formula & symmetry & functional & remark & result & measured \\
\hline
Ag7Cd4Ge4S16Sn & P1, No. 1 & r2SCANh & - & site magnetic moment (max.) 0.15 μB; net magnetization 0.00 T; FM stabilisation energy against the most favourable competing order -4 meV per magnetic atom & - \\
Sr3Cu2O6 & I4/mmm & r²SCAN & - & site magnetic moment (max.) 0.68 μB; net magnetization 0.00 T; magnitude of the spin polarization at the Fermi level 0.00 %; FM stabilisation energy against the most favourable competing order -39 meV per magnetic atom & - \\
Fe7O15Ti3 & R-3, No. 148 & r²SCAN & the magnetic order is undecided & site magnetic moment (max.) 3.72 μB; net magnetization 0.55 T; FM stabilisation energy against the most favourable competing order -183 meV per magnetic atom & - \\
FeMn3Si4 & R3, No. 146 & r²SCAN & - & site magnetic moment (max.) 2.11 μB; net magnetization 0.91 T; magnitude of the spin polarization at the Fermi level 53 %; FM stabilisation energy against the most favourable competing order 55 meV per magnetic atom & - \\
Al31Bi16CoP16 & C2, No. 5 & r2SCAN+rVV10 & the magnetic order is undecided & site magnetic moment (max.) 1.98 μB; net magnetization 0.01 T; FM stabilisation energy against the most favourable competing order 0.0 meV per magnetic atom & - \\
Y2OBr2 & C2/m & r2SCAN+rVV10 & the magnetic order is undecided & site magnetic moment (max.) 0.12 μB; net magnetization 0.09 T; magnitude of the spin polarization at the Fermi level 13 % & - \\
Cr7Ho8O32Sb & I222, No. 23 & r2SCAN+U & 4f moments left out & site magnetic moment (max.) 0.81 μB; net magnetization 0.13 T; FM stabilisation energy against the most favourable competing order 4 meV per magnetic atom & - \\
CsOSe2Ti2 & P4/mmm, No. 123 & r²SCAN & - & site magnetic moment (max.) 0.68 μB; net magnetization 0.00 T; magnitude of the spin polarization at the Fermi level 0.00 %; FM stabilisation energy against the most favourable competing order -32 meV per magnetic atom & - \\
BiNiO4 & I4_1md, No. 109 & r2SCAN+U+rVV10 & - & site magnetic moment (max.) 1.17 μB; net magnetization 0.17 T; FM stabilisation energy against the most favourable competing order 42 meV per magnetic atom & - \\
Ba3Fe3NbO14Si2 & P321, No. 150 & HSE06 & the magnetic order is undecided & site magnetic moment (max.) 3.83 μB; net magnetization 0.17 T; FM stabilisation energy against the most favourable competing order -17 meV per magnetic atom & ordered moment 4.04 μB (for Fe, 1.5 K, neutron powder diffraction) \\
NaNb2O4 & Pbcm & r²SCAN & the magnetic order is undecided & site magnetic moment (max.) 0.20 μB; net magnetization 0.06 T; magnitude of the spin polarization at the Fermi level 8 % & - \\
Sc16Ge15MoO56 & C2/m & r²SCAN & the magnetic order is undecided & site magnetic moment (max.) 1.02 μB; net magnetization 0.03 T & - \\